First-principles data

orthorhombic aluminium oxychloride (AlOCl) in Pmmn
functional: optB88-vdW
lattice constant a: 3.169 Å
lattice constant b: 3.635 Å
lattice constant c: 7.817 Å
measured: a = 3.61, b = 3.62, c = 7.67 Å (diffraction, on the paper's own axes)

hexagonal DyCuGe in P6₃mc
functional: r2SCAN+rVV10
lattice constant a: 4.207 Å
lattice constant c: 7.211 Å
measured: a = 4.231, c = 7.179 Å (polycrystal, 300 K, powder XRD)

A15 V₃Ir
functional: PBE
lattice constant a: 4.783 Å
measured: a = 4.788 Å (experimental value quoted from ICSD 104591)

monoclinic Li₂WO₃(TeO₃) in P2₁/c
functional: B3LYP
lattice constant a: 5.441 Å
lattice constant b: 13.363 Å
lattice constant c: 8.569 Å
cell angle β: 124.71 degrees